Simulation summary

compound; space group; system; theory; remark; result; observed
NbReS4; P-6m2; -; PBE+D3(BJ); -; "density of electronic states g(E) within roughly 0.2 eV on either side of the Fermi level 0.711 states/eV per atom; degree of spin polarisation around E_F 9.70 %; maximum spin magnetic moment on a single atom 0.212 Bohr magnetons; isotropic shear modulus μ (Hill approximation) 27.44 GPa; polycrystalline Young's modulus (Hill) 67.76 GPa; elastic tensor component C11 123.1 GPa"; -
Li2MnO2F; Cc, monoclinic; -1% (001) biaxial strain; CHGNet 0.3.0 (machine-learned potential); -; "energy relative to the unstrained structure 0.762 meV atom⁻¹; ⟨σ_∥⟩ (tension positive) -1.292 GPa"; -
D022-TiGa3; -; -; PET-OMat-S (machine-learned potential); -; average volume per atom 15.9 Å^3/atom; volume 15.75 Å³/atom (diffraction)
MnFe2; P-3m1, trigonal; -; MEAM (force field); without LO-TO splitting; highest-frequency Γ mode without LO–TO splitting 256 cm-1; -
K2NaCl3; I4/mmm; -2% biaxial strain in the (001) plane; PET-MAD-S 1.6 (machine-learned potential); -; average volume per atom 27.3 Å^3/atom; -
Si2GeO6; C2; -; HSE06@PBE; -; calculated E_g (direct) 6.867 eV; -
BaAg2Se2; P-3m1; -; PBE; -; average volume per atom 27.7 Å^3/atom; -
HfZr3O8; Amm2; +1% biaxial strain in the (010) plane; PBEsol; -; average volume per atom 11.2 Å^3/atom; -
MnAuP; P-62m, hexagonal; at the lattice parameters of MnNiP; PBEsol; -; magnetization M 0.43 μB per atom; -
InAlP2; P-4m2, tetragonal; -; r2SCAN; -; "elastic tensor component C33 114.2 GPa; elastic tensor component C44 54.16 GPa"; -
β-silver telluride; P2_1/c, monoclinic; -0.8% (010) biaxial strain; PBEsol; -; average volume per atom 21.6 Å^3/atom; unstrained Ag2Te (P21/c): volume 22.56 Å³/atom (297 K, diffraction)
AlIn3O6; Cm, monoclinic; -; PBE0@PBE; -; calculated energy band gap 3.33 eV; -